- KLiH2S2 in P-4m2, tetragonal, at a pressure of 8 GPa: PBE+D3(BJ) computed band gap Eg 2.6 eV
- WPCl in P-6m2, hexagonal, at a pressure of 1 GPa: PBE+D3(BJ) atomic volume 17 Å³ per atom
- Nb3AlC2 in P63/mmc, hexagonal, (0001) plane strained biaxially by +1%: r²SCAN out-of-plane strain normal to (0001) -0.719 %
- β-InSe, (0001) plane strained biaxially by +1%: r2SCAN+rVV10 computed lowest direct band-gap energy E_dir 0.578 eV [experiment: unstrained InSe (P63/mmc): band gap = 1.34 eV (single crystal, 17 K, optical absorption edge)]
- rock-salt InN in Fm-3m, cubic: GGA-PBEsol compression modulus 179 GPa [experiment: bulk modulus = 170 GPa]
- InTe, sheet, on the lattice of InSe: r²SCAN CBM depth below vacuum 3.6 eV
- GaAlAs2 in P3m1: GGA-PBE VRH shear modulus G 39.20 GPa, Young's modulus E in the Hill approximation 97.66 GPa, single-crystal elastic constant C11 121.9 GPa, single-crystal elastic constant C12 41.26 GPa, single-crystal elastic constant C13 27.38 GPa
- ZnAl2O4 spinel in Fd-3m: HSE computed band gap Eg 5.9 eV
- Cu2CdPbO4 in P4mm, tetragonal: LDA+U electronic DOS in a window of about ±0.2 eV centered on the Fermi energy 0.295 states/eV per atom
- chlorargyrite (AgCl), (110) plane strained biaxially by +3%: PBE+D3(BJ) computed lowest direct band-gap energy E_dir 2.835 eV [experiment: unstrained AgCl (Fm-3m): smallest direct gap = 5.1 eV (roughly, at an unstated temperature, from the absorption edge)]
- Pt3TeSSe4 in Cm, monoclinic, at a pressure of 1 GPa: r2SCAN+D3(BJ) length of lattice vector a 12.09 Å, cell length b 3.751 Å, lattice parameter c 8.312 Å, ρ 9.408 g/cm^3, average nearest-neighbour interatomic distance 2.490 Å, distance from selenium to the closest atom in its first coordination shell 2.506 Å
- Ni6AuCu2Sn3 in Immm, orthorhombic, (100) plane strained biaxially by -1%: GGA-PBEsol length of lattice vector a 4.064 Å, cell length b 6.509 Å, lattice parameter c 11.96 Å, ρ 10.83 g/cm^3, average nearest-neighbour interatomic distance 2.529 Å, distance from copper to the closest atom in its first coordination shell 2.527 Å
- VO2 in I4/mmm, tetragonal, ferromagnetic: GGA-PBEsol computed band gap Eg 0.0 eV [experiment: VO2 (phase not stated): optical gap = 0.6 eV (semiconducting low-temperature phase, approximate, gradual absorption edge, optical absorption)]
- BeZn3Hg3S7 in R3m, rhombohedral: GGA-PBE atomic volume 22 Å³ per atom
- SbIn3O6 in R3, rhombohedral: SevenNet-0 (machine-learned potential) VRH shear modulus G 41.54 GPa, Young's modulus E in the Hill approximation 111.7 GPa, single-crystal elastic constant C11 212.0 GPa, single-crystal elastic constant C12 132.5 GPa, single-crystal elastic constant C13 83.44 GPa, single-crystal elastic constant C33 123.5 GPa
- 2H-WSe2 in P63/mmc, hexagonal: PBE+D3(BJ) electron effective mass m* 0.44 m₀